WC run on Li₄Co₃NiO₈ [R3̄m] finished: magnetic moment = 0.1 μB/atom
SevenNet-l3i5 (machine-learned potential) run on K₂TiCl₆ [Fm3̄m] finished: V/N = 28 Å³ per atom; vs expt.: volume = 26.08 Å³/atom (diffraction)